DFT results

Compound; Symmetry; Case; observed; Theory; Remark; Result
rhombohedral perovskite NbKO3; -; -; NbKO3 (orthorhombic perovskite, Amm2): formation enthalpy -1336 kJ/mol (powder, 298 K, oxide melt solution calorimetry with thermochemical cycle); r2SCAN meta-GGA; -; heat of formation -2.8 eV per atom
BeCuGaSe3; Cc; -; -; DFT (PBEsol); -; CBM effective mass 0.12 mₑ
Mo3IrPtAl3; R3; -; -; HSE03; -; theoretical band gap Eg 0.0 eV
CdH12TeO9; R3, no. 146; -; -; DFT (PBEsol); -; static dielectric constant ε0 7
NbCo3Si2; P4/mmm; on the lattice of NbCo3Al2; -; TM; -; "density of states N(E) averaged over approximately EF ± 0.2 eV 0.460 states/eV per atom; degree of spin polarisation around EF 46.00 %; maximum spin magnetic moment on a single atom 0.571 μ_B"
Hg4SnSe5; R-3m; -; -; r2SCAN meta-GGA; -; heat of formation -0.2 eV per atom
BaKP; F-43m, no. 216; -; -; DFT-LDA; without LO-TO splitting; highest optical phonon frequency at Γ 198 1/cm
AuCs5O2Se; P4/mmm, no. 123; fixed Cs5AuO2Te cell; -; HSE06 hybrid DFT; -; theoretical band gap Eg 2.2 eV